Simulation summary

compound  symmetry  system  measured  functional  volume [Å³ per atom]
GdCuSi  P4/nmm, no. 129  -  -  DFT (PBEsol)  18.1
Cd3Zn3Se5Te  P3m1, no. 156  (0001)-plane biaxial strain: +1.6%  -  LDA+U  25.6
Ag3SiTe4  Pmn2_1, no. 31  -  -  r2SCAN meta-GGA  30.4
In3Ga4Sb3As4  R3m  at 6 GPa  -  GAM  27.1
ordered La2Ni3AuSi0.5Ge3.5  I-42m, no. 121  -  -  HSE06 hybrid DFT  17.7
NbS  I4_1md, no. 109  -  NbS (P-6m2): volume 15.55 Å³/atom (diffraction)  r2SCAN meta-GGA  15.6
Nb3ZnIn2  P4/mmm, no. 123  -  -  r2SCAN meta-GGA  18.2
CaTl2Bi2  P63/mmc  -  -  DFT (PBEsol)  35.5
Sr2Zn4GeSi3  P-4m2  -  -  r2SCAN meta-GGA  19.4
Y2GeC  P6_3/mmc, no. 194  -  -  r2SCAN meta-GGA  20.9
TaMo6  I4/mmm  -  -  r2SCAN meta-GGA  15.9
Ba2PtFeZn6  Fm-3m, no. 225  -  -  r2SCAN meta-GGA  22.3